According to HSE06, orthorhombic Nb₂Pd₃ in Immm has a V/N of 16 A^3/atom.
At the PBEsol level, tetragonal SrZnPdGe₂ in I4̄m2 shows a bulk modulus B of 80 GPa.
At the HSE06 level, orthorhombic Na₂GeClBr₃ in Immm (remark: without LO-TO splitting) shows an ω_max(Γ) of 167 1/cm.
At the r2SCAN level, tetragonal HfPdCu in I4mm shows a lattice parameter a of 3.379 Å, a unit-cell edge length c of 8.358 Å, a mass density of 12.13 g cm⁻³ and a ⟨dNN⟩ of 2.764 Å.
At the HSE06 level, orthorhombic LaInSiSn in Pmmm shows a density of states within about 0.2 eV of the Fermi energy of 0.440 states/eV per atom and a Fermi velocity averaged over the Fermi surface of 7.650 10⁵ m/s.
At the PET-MAD-S 1.6 (machine-learned potential) level, monoclinic Li₂LuYSe₄ in P2/m shows a bulk modulus B of 44 GPa.
At the r2SCAN+SOC level, tetragonal Ca₂La₄Pd₅Pt in I4/mmm (remark: doubtful: it includes the strain energy of another functional's geometry) shows an excess enthalpy over a mechanical mixture of P4/mmm CaLa₂Pd₃ and P4/mmm CaLa₂Pt₃ of -8.358 meV per atom.
According to HSE06, tetragonal Ti₂Ir in I4/mmm has a wavenumber of the lowest-lying optical phonon at the Brillouin zone centre (negative if imaginary) of 180.0 1/cm.
In the lab, unstrained CoGa (Pm-3m) shows a volume of 11.92 Å³/atom (diffraction). According to N12-SX, B2 CoGa in Pm-3m (+3% biaxial strain in the (111) plane) has a V/N of 12 A^3/atom.
According to optPBE-vdW, monoclinic Cu₂CdGeSeSTe₂ in Cm has a density of states within about 0.4 eV of the Fermi energy of 0.183 states/eV per atom.
According to rVV10, hexagonal AuAl₆Si₂ in P6̄2m (remark: doubtful) has a density of states within about 0.2 eV of the Fermi energy of 0.344 states/eV per atom.
At the r2SCAN level, monoclinic Cu₄Zn₂SiGeS₈ in Pm shows a me* of 0.26 m_e.